Computed values

Task: estimate the r2SCAN+U result for AlTi3O8 in #12.
Answer: volume 11.2 Å³/atom

Task: estimate the DFT (r2SCAN) result for Zn14InGa3O20 in #11.
Answer: volume 11.6 Å³/atom

Q: What does DFT (r2SCAN) give for Ba3LaHf2Zr2O12 in R-3?
A: The volume is 14.5 Å³/atom.

Q: What does DFT (PBEsol) give for HfTaMoPb in C2/m?
A: The volume is 20.8 Å³/atom.

Q: What does hybrid DFT (HSE06) give for In3Al5O12 in #230?
A: The volume is 10.3 Å³/atom.

Task: estimate the DFT (r2SCAN) result for Ni8Zn2N3 in #65.
Answer: volume 10.1 Å³/atom

Q: What does DFT (r2SCAN) give for γ′-vanadium pentoxide in #62?
A: The volume is 13.2 Å³/atom.
In the lab, V2O5 (Pmmn) shows a volume of 12.91 Å³/atom (diffraction).

Task: estimate the r2SCAN+rVV10 result for MgMo6Cl14 in #148.
Answer: volume 24.5 Å³/atom

Q: What does DFT (r2SCAN) give for MnAl30HfO48 in #1?
A: The volume is 8.5 Å³/atom.

Task: estimate the DFT (r2SCAN) result for TlSbO3 in P213.
Answer: volume 14.8 Å³/atom
In the lab, TlSbO3 (P6322) shows a volume of 17.40 Å³/atom (diffraction).

Task: estimate the r2SCAN+rVV10 result for KIn2 in #74.
Answer: volume 31.1 Å³/atom

Task: estimate the r2SCAN+rVV10 result for ZnGaIO6 in #150.
Answer: volume 10.5 Å³/atom

Q: What does DFT (r2SCAN) give for Hf2Nb3AlSi2As in #62?
A: The volume is 16.9 Å³/atom.

Q: What does DFT (PBEsol) give for In7Zr10N15 in #164?
A: The volume is 15.1 Å³/atom.

Task: estimate the r2SCAN+D4 result for BiAs (bismuth arsenide) in #146.
Answer: volume 30.3 Å³/atom

Q: What does DFT (r2SCAN) give for PbAl4O7 in #15?
A: The volume is 13.2 Å³/atom.

Q: What does DFT (r2SCAN) give for Cu2Si in #71?
A: The volume is 11.9 Å³/atom.

Q: What does DFT (r2SCAN) give for Ru2Si3 in Pca21?
A: The volume is 13.7 Å³/atom.
Experiment gives Ru2Si3 (P-4c2) a volume of 13.47 Å³/atom (diffraction).

Q: What does DFT (r2SCAN) give for InAl3N4 in Cm?
A: The volume is 11.6 Å³/atom.

Q: What does r2SCAN+rVV10 give for Ir2Te3Se3 in #43?
A: The volume is 23.0 Å³/atom.

Task: estimate the DFT (r2SCAN) result for ZrSi2N4 in #194 (spin-unpolarized).
Answer: volume 11.2 Å³/atom

Q: What does DFT (r2SCAN) give for FeNi4Al in #123?
A: The volume is 11.0 Å³/atom.

Task: estimate the DFT (r2SCAN) result for BaNd2Ir2H12Te in #12.
Answer: volume 12.8 Å³/atom

Q: What does HSE06+D3 give for PbS (lead sulfide) in #62?
A: The volume is 24.9 Å³/atom.
Experimentally, PbS (Fm-3m) has a volume of 25.86 Å³/atom (120 K, diffraction).

Task: estimate the DFT (r2SCAN) result for BaCo2Si2 in #139.
Answer: volume 18.7 Å³/atom

Task: estimate the DFT (r2SCAN) result for Zr2Ge2As in #38.
Answer: volume 19.2 Å³/atom

Q: What does r2SCAN+U give for InV3O8 in #1?
A: The volume is 12.4 Å³/atom.

Q: What does r2SCAN+U give for PtTi5O12 in #113?
A: The volume is 10.5 Å³/atom.

Q: What does r2SCAN+rVV10 give for CsHf6Si6Sb4Te2 in #63?
A: The volume is 24.9 Å³/atom.

Task: estimate the DFT (r2SCAN) result for YbRh3Ge2 in #74.
Answer: volume 16.7 Å³/atom

Q: What does DFT (r2SCAN) give for Ag2CuPO4 in #1 (spin-unpolarized)?
A: The volume is 12.8 Å³/atom.

Task: estimate the r2SCAN+rVV10 result for AcCu3 in R-3m.
Answer: volume 19.6 Å³/atom